DFT results

mBJ predicts that RbKO2 [C2/c] (+0.75% uniaxial strain along [001]) has a calculated band gap of 5.5 eV. HLE16 gives greenockite (CdS) (+2% [0001] uniaxial strain) a calculated band gap of 2.6 eV. When unstrained CdS (greenockite, P63mc) is measured, the band gap is 2.4 eV. HSE predicts that Nb3Ta2Zr [P4/mmm, No. 123] has a calculated band gap of 0.0 eV. r2SCANh predicts that IrLa6O12 [R-3, No. 148] (+0.8% [0001] uniaxial strain) has a calculated band gap of 2.0 eV. mTASK predicts that Sc2Ge2S7 [C2/m, No. 12] has a calculated band gap of 1.5 eV. DD-PBE0 predicts that Sn2ZrSiO8 [Cmm2, No. 35] has a calculated band gap of 4.3 eV. rMS-RPBEl predicts that Al4Ru2Ti3Sc3 [I4/mmm, No. 139] has a calculated band gap of 0.0 eV. DD-r2SCANH predicts that Mg6Te5S [Pm] has a calculated band gap of 3.6 eV. GGA-PBEsol predicts that CSi3 [P-6m2] (+2.25% biaxial strain in the (0001) plane) has a calculated band gap of 0.0 eV. PBEsol+DMFT gives HfZrCr3Mo [R3m] a calculated band gap of 0.0 eV. HSE predicts that AlScPAs [P-4m2, No. 115] has a calculated band gap of 1.7 eV. vdW-DF2 gives NiAs-type BaO (-1% equibiaxial strain in (10-10)) a calculated band gap of 2.5 eV. As measured, unstrained BaO (rocksalt, Fm-3m) has a band gap of 4.0 eV. r²SCAN gives Sn3Si6C [Imm2, No. 44] (under an applied pressure of 4 GPa) a calculated band gap of 0.0 eV. HSE gives δ′-NbN (under an applied pressure of 10 GPa) a calculated band gap of 0.0 eV. Experiment gives NbN (Fm-3m) at ambient pressure a band gap of 0 eV (a metal, no gap). HISS+SOC gives V2WTaC4 [P2/m, No. 10] a calculated band gap of 0.0 eV. GGA-PBEsol gives NiBa2Ge [R3m, No. 160] a calculated band gap of 0.0 eV.